Calculated properties

When BaSrHfTiO6 [F-43m] is calculated with LDA, the mean atomic volume is 13 Å³/atom.
When monoclinic As2 Br2 Sc1 V1 [Pm, #6] (under uniaxial strain of +0.5% in the [010] direction) is calculated with PET-OMAD-S+D3(BJ) (machine-learned potential), the mean atomic volume is 21 Å³/atom.
We ran PBE on monoclinic Ba1 Co1 Ga2 Pt1 [P2_1/c, #14] and found that its mean atomic volume is 22 Å³/atom.
When cubic Li1 Pd2 Sb1 [Fm-3m, #225] is calculated with PET-OMat-S (machine-learned potential), the mean atomic volume is 16 Å³/atom.
We ran PBEsol on tetragonal Ni2 Pd1 Pt1 [I-4m2, #119] and found that its mean atomic volume is 13 Å³/atom.
We ran MACE-MPA-0 (machine-learned potential) on monoclinic Ge1 Ni2 Si1 [P2_1/m, #11] (under biaxial strain of +1.6% in the (100) plane) and found that its mean atomic volume is 13 Å³/atom.
We ran PBE on W3ReO12 [Im-3m] and found that its mean atomic volume is 14 Å³/atom.
We ran PBEsol on cubic Co2 Nb1 [Fd-3m, #227] (under biaxial strain of +1% in the (111) plane) and found that its mean atomic volume is 12 Å³/atom. In experiments on unstrained Co2 Nb1 (Fd-3m), the volume is 12.95 Å³/atom (diffraction).
We ran PBE on InAlSb2 [R3m] and found that its mean atomic volume is 33 Å³/atom.
When rhombohedral C1 Ge4 Si3 Sn2 [R3m, #160] is calculated with PET-OMAD-S (machine-learned potential), the mean atomic volume is 22 Å³/atom.
We ran PBEsol on tetragonal La1 Pd2 Sb2 [P4/nmm, #129] (under biaxial strain of +1% in the (100) plane) and found that its mean atomic volume is 22 Å³/atom.
We ran PET-OMat-S (machine-learned potential) on trigonal Al1 Ga1 P2 [P3m1, #156] and found that its mean atomic volume is 21 Å³/atom.
When Mn2Fe3 [C2/m] is calculated with MACE-MPA-0 (machine-learned potential), the mean atomic volume is 11 Å³/atom.
When hexagonal Ge1 Pt1 [P6_3/mmc, #194] is calculated with LDA, the mean atomic volume is 17 Å³/atom. When Ge1 Pt1 (Pnma) is measured, the volume is 16.08 Å³/atom (diffraction).
We ran PET-MAD-S 1.6 (machine-learned potential) on trigonal Cd1 O2 Zn1 [P3m1, #156] and found that its mean atomic volume is 14 Å³/atom.
When trigonal Ge7 Pb1 [P3m1, #156] is calculated with PET-OMat-S (machine-learned potential), the mean atomic volume is 26 Å³/atom.
When trigonal Mo2 N3 Ta1 [P-3m1, #164] (under 9 GPa) is calculated with PET-OMat-S (machine-learned potential) (remark: doubtful: it relaxed to a cell whose proportions differ from the given one's by over 8%), the mean atomic volume is 10 Å³/atom.
We ran SevenNet-l3i5 (machine-learned potential) on SrHfP2 [R-3m] (at 1 GPa) and found that its mean atomic volume is 23 Å³/atom.
When alpha-Si3N4 (under biaxial strain of -0.75% in the (0001) plane) is calculated with PET-OMAD-S (machine-learned potential), the mean atomic volume is 10 Å³/atom. Experimentally, unstrained Si3N4 (P31c) has a volume of 10.49 Å³/atom (diffraction).
We ran LDA on ZrCl4 [P2/c] and found that its mean atomic volume is 25 Å³/atom. In experiments on it, the volume is 27.82 Å³/atom (diffraction).
We ran PET-OMAD-S (machine-learned potential) on cubic Pt1 Ti1 [P2_13, #198] and found that its mean atomic volume is 16 Å³/atom. Experimentally, Pt1 Ti1 (Pm-3m) has a volume of 16.26 Å³/atom (diffraction).
When tetragonal Cd1 Fe1 O2 [P4/mmm, #123] is calculated with PBEsol, the mean atomic volume is 11 Å³/atom.
We ran LDA on B2 TaRu [Pm-3m, #221] and found that its mean atomic volume is 15 Å³/atom. In experiments on it, the volume is 16.19 Å³/atom (diffraction).
We ran PBE+U on monoclinic Ba3 Cr1 O6 Pd1 [C2/c, #15] and found that its mean atomic volume is 16 Å³/atom.
When ferroelectric orthorhombic HfO2 (under uniaxial strain of -0.5% in the [100] direction) is calculated with MACE-MPA-0 (machine-learned potential), the mean atomic volume is 11 Å³/atom. As measured, unstrained HfO2 (P21/c) has a volume of 11.53 Å³/atom (diffraction).
When monoclinic Ge1 Mn1 Sb2 Se4 Te1 [Cm, #8] is calculated with PET-OMat-S (machine-learned potential), the mean atomic volume is 27 Å³/atom.
We ran PBE on orthorhombic Pb1 S4 Sc2 [Pnma, #62] and found that its mean atomic volume is 22 Å³/atom. In experiments on it, the volume is 21.40 Å³/atom (diffraction).
When cubic Ag2 Cl6 Li1 Sc1 [Fm-3m, #225] (under 4.5 GPa) is calculated with MACE-MPA-0 (machine-learned potential), the mean atomic volume is 21 Å³/atom.
When β-CuCl (under uniaxial strain of -1% in the [11-20] direction) is calculated with GFN1-xTB (tight binding), the mean atomic volume is 21 Å³/atom. In the lab, unstrained CuCl (P63mc) shows a volume of 21.25 Å³/atom (diffraction).
We ran PBE+D3 on monoclinic In1 Te1 [C2/m, #12] (under biaxial strain of -0.75% in the (001) plane) (remark: doubtful: it relaxed to a cell whose proportions differ from the given one's by over 8%) and found that its mean atomic volume is 33 Å³/atom. In the lab, unstrained In1 Te1 (Fm-3m) shows a volume of 29.22 Å³/atom (diffraction).
We ran PBEsol on Cd3ZnTe2Se2 [Pm] and found that its mean atomic volume is 29 Å³/atom.
When GeSi3C4 [P3m1] (-0.75% biaxial strain in the (0001) plane) is calculated with PBEsol, the mean atomic volume is 11 Å³/atom.